Simulation summary

- (110)-oriented ordered K₀.₅Rb₀.₅Au surface (space group Fm3̄m, no. 225), 5.8 Å film: PBE electron affinity χ 2.4 eV
- Bi₃SbTe₆ (space group Cm, no. 8), nanosheet, 2 layers: r2SCAN+D3(BJ) (remark: doubtful) electron affinity χ 4.4 eV
- (010)-oriented ordered Hf₀.₅Ti₀.₅O₂ surface (space group P2₁2₁2, no. 18), 7.6 Å film: RPBE electron affinity χ 3.8 eV
- (010)-oriented Zn₂BeS₂Te surface (space group Imm2, no. 44), 7.8 Å film: PBE+D3(BJ) electron affinity χ 3.3 eV
- WSeTe, nanosheet, under +1.2% of biaxial strain in its plane: LDA (remark: doubtful) electron affinity χ 4.4 eV
- InScO3 (space group C2/m), (001) surface, 13.1 Å film: PBE electron affinity χ 3.9 eV
- C (space group Fd-3m), (111) surface, 12.3 Å film, hydrogen-capped: PW91 electron affinity χ 0.8 eV
- (101̄0)-oriented wurtzite MgTe surface, 4.0 Å film: WC electron affinity χ 3.0 eV
- Si2N2O (space group Cmc21), (010) surface, 8.3 Å film: PBEsol electron affinity χ 3.6 eV
- karrooite (MgTi2O5) (space group Cmcm), (001) surface, 10.0 Å film: revTPSS electron affinity χ 3.6 eV
- WS₂ (space group P6₃/mmc, no. 194), nanosheet, 2 layers: LDA electron affinity χ 4.2 eV; vs measured: WS2 (R3m): electron affinity = 3.62 eV (film, 1 layer, inverse photoemission with UPS)
- high-temperature clinoenstatite (MgSiO3) (space group C2/c), (001) surface, 7.4 Å film: LDA electron affinity χ 3.1 eV